Calculations on CsPuCO5 (P63/mmc) with PBEsol yield a B_0 of 33 GPa.
With MACE-MPA-0 (machine-learned potential), we obtain for MgLuCu2 (Amm2) a B_0 of 62 GPa.
Calculations on WCd6 (Fm-3m) with PBEsol yield a B_0 of 90 GPa.
With r2SCAN+D3(BJ), we obtain for PdTe2Br6 (P-1) a B_0 of 11 GPa.
With PET-OMat-S (machine-learned potential), we obtain for InGa3AsBi3 (Amm2) a B_0 of 37 GPa.
With PBEsol, we obtain for Ta2MoMn (Fm-3m) a B_0 of 248 GPa.
With rVV10, we obtain for C2H7N3Se2 (P-1) a B_0 of 23 GPa.
Calculations on MoAg (R-3m) with EAM (force field) yield a B_0 of 130 GPa.
With PBEsol, we obtain for MgAuF5 (P-1) a B_0 of 34 GPa.
With PET-OMAD-S (machine-learned potential), we obtain for SrCuZnAs2 (F222) (ordered F222 structure) a B_0 of 62 GPa.
Calculations on TaV2Cr4Mo (Pmmm) with HSE06 yield a B_0 of 248 GPa.
Calculations on CaAgZnSi2 (F222) (ordered F222 structure) with SevenNet-l3i5 (machine-learned potential) yield a B_0 of 71 GPa.
Calculations on K2UO4 (Cmmm) with PBEsol yield a B_0 of 39 GPa.
Calculations on SrCd2P2 (P-3m1) with MACE-MPA-0 (machine-learned potential) yield a B_0 of 57 GPa.
With vdW-DF3-opt1, we obtain for TeAsI (P3m1) a B_0 of 27 GPa.
In experiments on SrRuO3 (orthorhombic perovskite, Pnma), the bulk modulus is 192 GPa (powder, 300 K, high-pressure XRD equation of state). Calculations on SRO (P63mc) with PBEsol yield a B_0 of 70 GPa.
Calculations on CaNiCoC2 (I-4m2) with HISS yield a B_0 of 153 GPa.
When Mg2Si (Fm-3m) is measured, the bulk modulus is 55 GPa (Voigt average from measured stiffnesses). Calculations on Mg2Si (Fm-3m) with PET-OMat-S (machine-learned potential) yield a B_0 of 61 GPa.
Calculations on SiSSe (Pmm2) with r2SCAN+D3(BJ) yield a B_0 of 33 GPa.
With PET-OMat-S (machine-learned potential), we obtain for Fe4CoGa5 (P4/mmm) a B_0 of 170 GPa.
Calculations on BaSrPb2S4 (P2/m) with r2SCAN yield a B_0 of 53 GPa.
With PBEsol, we obtain for FeIr4 (C2/m) a B_0 of 328 GPa.
Calculations on Fe2CoGe (P4/mmm) with rVV10 yield a B_0 of 180 GPa.
Calculations on TiCo6Al6 (Immm) with PET-OMat-S (machine-learned potential) yield a B_0 of 141 GPa.